Calculated properties

| Compound | Symmetry | Case | experiment | Theory | Remark | Result |
|---|---|---|---|---|---|---|
| FeAuGa2 | P4/mmm, No. 123 | - | - | GGA-PBEsol | doubtful | Young's modulus (Hill average) 49.14 GPa |
| hafnium nitride (HfN) | Fm-3m, No. 225 | in the InN lattice | unstrained HfN (Fm-3m): C11 = 679 GPa (295 K, neutron scattering), Poisson's ratio = 0.28 (sound velocity); unstrained HfN (rock salt, Fm-3m): Young's modulus = 498 GPa (orientation average from single-crystal elastic constants) | GGA-PBEsol | doubtful | Young's modulus (Hill average) 315.1 GPa; elastic constant C11 421.0 GPa; Poisson's ratio (Hill average) 0.231; longitudinal speed of sound in a polycrystal 5.349 km/s |